Computed values

InGa$_2$As$_2$Sb [Imm2, orthorhombic], biaxially strained by +1% in the (001) plane
functional: GGA-PBEsol
remark: without LO-TO splitting
ω$_{max}$(Γ): 251 cm⁻¹

Ti$_4$PdNi$_3$Si$_4$ [Pm, monoclinic]
functional: r²SCAN
mean bond length between the Pd site and its 12 nearest neighbours: 2.689 Å

LiBeAs [P4/nmm], -2% uniaxial strain along [100]
functional: PET-OMat-S (machine-learned potential)
ΔE vs. the undeformed cell: 2.844 meV per atom
uniaxial stress (tension positive): -3.135 GPa

palladium [Fm$\bar{3}$m, cubic]
functional: PW91
V/N: 15.3 Å³/atom
experiment: volume 14.75 Å³/atom (diffraction)

WC [P63mc]
functional: r²SCAN
V/N: 12.5 Å³/atom
experiment: WC (P-6m2): volume 10.32 Å³/atom (diffraction)

Co$_2$GeSi [Pmn2$_1$, orthorhombic]
functional: GGA-PBEsol
DOS near E$_F$ (about ±0.2 eV): 0.609 states/eV per atom
spin polarization around the Fermi energy: -22.46 %
largest atomic spin magnetic moment: 0.289 μB

chromium nitride [P$\bar{6}$m2, hexagonal]
functional: TPSS
V/N: 8.0 Å³/atom
experiment: CrN (Fm-3m): volume 8.92 Å³/atom (diffraction)

monoclinic HfMoSe4 [P2/m]
functional: GGA-PBE
DOS near E$_F$ (about ±0.2 eV): 0.590 states/eV per atom

magnesium thiogallate [Cccm, orthorhombic]
functional: GGA-PBEsol
remark: doubtful
conduction-band effective mass: 0.20 m_e

bcc iridium
functional: GGA-PBE
DOS near E$_F$ (about ±0.2 eV): 1.734 states/eV per atom
spin polarization around the Fermi energy: -17.86 %
largest atomic spin magnetic moment: 0.479 μB
energy relative to the face-centred cubic (fcc) structure: 610.0 meV per atom

Ta$_5$NbC$_3$ [Cm, monoclinic], biaxially strained by -1% in the (100) plane
functional: r²SCAN
DOS near E$_F$ (about ±0.2 eV): 0.228 states/eV per atom
ΔE vs. the undeformed cell: 4.460 meV per atom
⟨σ$_∥$⟩ (tension positive): -5.363 GPa

InAgO [Cmme]
functional: SCAN
computed E$_g$: 0.00 eV

alpha-germanium nitride, biaxially strained by -0.8% in the (0001) plane
functional: HSE06@PBE
computed lowest direct bandgap: 3.915 eV

MgCd$_2$Mn$_3$Te$_6$ [P4/mmm, tetragonal], pressurized to 3 GPa
functional: GGA-PBEsol
magnetization M: 1.13 μ_B/atom

NbO [Pm-3m], -1% biaxial strain in the (001) plane
functional: r²SCAN
DOS near E$_F$ (about ±0.2 eV): 0.331 states/eV per atom
ΔE vs. the undeformed cell: 5.133 meV per atom
⟨σ$_∥$⟩ (tension positive): -6.679 GPa

rock-salt indium arsenide [Fm$\bar{3}$m, cubic], uniaxial [110] strain of -0.8%
functional: DFT-LDA
DOS near E$_F$ (about ±0.2 eV): 0.560 states/eV per atom
average electron speed at the Fermi level: 8.536 10⁵ m/s

ZrHf3O8 [P2/m]
functional: r²SCAN
hole conductivity effective mass (directional harmonic mean): 2.033 m_e
Voigt–Reuss–Hill shear modulus: 106.0 GPa
Young's modulus E in the Hill approximation: 274.6 GPa
Poisson's ratio from the Hill-averaged bulk and shear moduli: 0.295
polycrystalline longitudinal sound velocity: 6.644 km/s

MgZn$_4$O$_5$ [I$\bar{4}$m2, tetragonal]
functional: GGA-PBEsol
formation energy: -1.70 eV atom⁻¹

FeCo$_2$Pt [Pmm2, orthorhombic]
functional: EAM (force field)
V/N: 11.6 Å³/atom

InB$_3$N$_4$ [P3m1, trigonal]
functional: r²SCAN
V/N: 8.0 Å³/atom

SnGa2O4 [Ama2]
functional: HSE06@PBE
computed lowest direct bandgap: 4.103 eV

magnesium hafnate [Cmce, orthorhombic]
functional: GGA-PBEsol
formation energy: -3.24 eV atom⁻¹

Ti$_3$W$_3$Al$_2$C$_4$ [P$\bar{3}$m1, trigonal]
functional: PET-OMat-S (machine-learned potential)
remark: without LO-TO splitting
ω$_{max}$(Γ): 672 cm⁻¹

Na$_2$Mn$_2$AsSb [P4mm, tetragonal]
functional: DFT-LDA
remark: doubtful: the gap is so narrow that the bands may be inverted
conduction-band effective mass: 1.95 m_e

GaB$_2$N$_3$ [Imm2, orthorhombic]
functional: GGA-PBEsol
remark: without LO-TO splitting
ω$_{max}$(Γ): 951 cm⁻¹

Ti$_2$CO$_2$ [I$\bar{4}$m2, tetragonal]
functional: PBE+D3(BJ)
remark: without LO-TO splitting
ω$_{max}$(Γ): 723 cm⁻¹

Si$_2$CO$_6$ [C222, orthorhombic], pressurized to 7.5 GPa
functional: AM05
conduction-band effective mass: 0.75 m_e

Cd$_2$ZnSSe$_2$ [Cm, monoclinic], biaxially strained by +1% in the (100) plane
functional: r²SCAN
ΔE vs. the undeformed cell: 1.057 meV per atom
⟨σ$_∥$⟩ (tension positive): 0.764 GPa

brookite TiO2 [Pbca], +3% uniaxial strain along [010]
functional: GGA-PBE
unit-cell parameter a: 5.117 Å
b-axis lattice constant: 9.542 Å
lattice parameter c: 5.454 Å
crystal density: 3.984 g/cm3
average nearest-neighbour interatomic distance: 1.893 Å
minimum first-shell distance around O: 1.873 Å
experiment: TiO2 (oP24, Pbca): a = 9.19 Å (on the paper's own axes); unstrained TiO2 (brookite, Pbca): density 4.133 g/cm³ (298 K, calculated from X-ray cell)

wurtzite BeO [P63mc], +0.8% uniaxial strain along [0001]
functional: PET-OMAD-S+D3(BJ) (machine-learned potential)
V/N: 6.8 Å³/atom
experiment: unstrained BeO (P63mc): volume 6.90 Å³/atom (diffraction)

YGa$_2$AlP$_4$ [Pm, monoclinic]
functional: MACE-MPA-0 (machine-learned potential)
remark: without LO-TO splitting
ω$_{max}$(Γ): 376 cm⁻¹

Mg3Zn5O8 [Pm], +1.5% shear strain between [001] and [010]
functional: GGA-PBE
average nearest-neighbour interatomic distance: 1.992 Å
minimum first-shell distance around O: 1.981 Å
longest O–X distance (X = first-shell neighbor): 2.022 Å